DFT results

Calculations on AlB5N6 [No. 187] with PBE+D3(BJ) yield a theoretical band gap of 3.3 eV.
Calculations on NaLaHf2O6 [I-42m] (at 4 GPa) with optB88-vdW yield a theoretical Eg^dir of 4.266 eV.
With PBE0, we obtain for PbGePAs [R3m] a theoretical band gap of 1.5 eV.
With GGA-PBEsol, we obtain for rock-salt LiCl [Fm-3m] (+2% biaxial strain in the (110) plane, other dimensions held) (remark: without LO-TO splitting) an ω_max(Γ) of 191 cm⁻¹. In the lab, LiCl (Fm-3m) shows a highest zone-centre phonon of 201 cm⁻¹ (film, far-infrared transmission).